DFT results

crystal, symmetry, case, method, calculated bandgap energy [eV], experiment
body-centered tetragonal ZnO, -, "(100) surface, 11.0 Å film", GGA-PBEsol, 1.0, "bulk ZnO (phase not stated): band gap = 3.35 eV (bulk, listed as optical band gap)"
Sn3SSe5, No. 146, -, HSE06@PBE, 1.1, "Sn3SSe5 (alloy, P-3m1): optical gap = 1.41 eV (300 K, piezoreflectance)"
PbGeBr2I2, No. 10, -, GLLB-SC, 3.2, -
HfSSe, No. 156, -, r2SCAN meta-GGA, 0.9, -
SnSiO4, No. 113, -, PBEsol+D3(BJ), 2.0, -
Al2PSb, No. 160, "(11-20) surface, 4.1 Å film", PBE0@PBE, 3.2, -
VTaNa2O6, No. 146, -, DFT-LDA, 1.8, -
In2PAs, -, "(11-20) film, about 10 Å thick ({110} on the underlying cubic axes)", r2SCAN+D3(BJ), 0.0, -